At the GGA-PBEsol level, c-ZrO2 (at 16 GPa) shows an a-axis length of 4.960 angstrom, a crystal density of 6.706 g cm⁻³, an average nearest-neighbor distance of 2.148 angstrom, a min. Zr–1NN distance of 2.148 angstrom, a d_max from Zr to its first coordination shell of 2.148 angstrom and a (V − V0)/V0 of -5.433 %. Experimentally, ZrO2 (cubic, Fm-3m) at ambient pressure has a density of 5.9 g/cm³ (stabilised with CaO). Experimentally, ZrO2 (fluorite, Fm-3m) at ambient pressure has a = 5.09 Å (298 K).

According to GGA-PBE, α-NaVO3 (-2% biaxial strain parallel to (001)) has a calculated E_gap of 3.16 eV. Measurements on unstrained NaVO3 (C2/c) find a band gap of 3.1 eV (powder, 295 K, diffuse reflectance).